Computed values

Compound, Symmetry, System, Functional, Result, experimental value
beta′-ZnCu, -, external pressure of 4 GPa, PBE+D3, mean atomic volume 12.1 Å^3/atom, ZnCu (Pm-3m) at ambient pressure: volume = 12.77 Å³/atom (diffraction)
ordered Mg0.5Cd0.5S, No. 160, -, GGA-PBE, mean atomic volume 24.5 Å^3/atom, -
VMoC2, No. 166, -, GGA-PBEsol, Debye temperature from elastic wave velocities 811.0 K, -
Ti2AlN, P63/mmc, +0.5% biaxial strain in the (0001) plane, GGA-PBEsol, "ρ_ab (phonon-limited, 300 K) 16.65 uOhm cm; ρ_ph(300 K) along c 22.17 uOhm cm; electron-phonon coupling constant λ 0.261; mean free path l_e of conduction electrons at 300 K 8.606 nm", "unstrained Ti2AlN (MAX phase, P63/mmc): resistivity = 25 μΩ cm (300 K, residual resistivity ratio 8.5), resistivity = 35.002 μΩ cm (polycrystal, conductivity of a pellet)"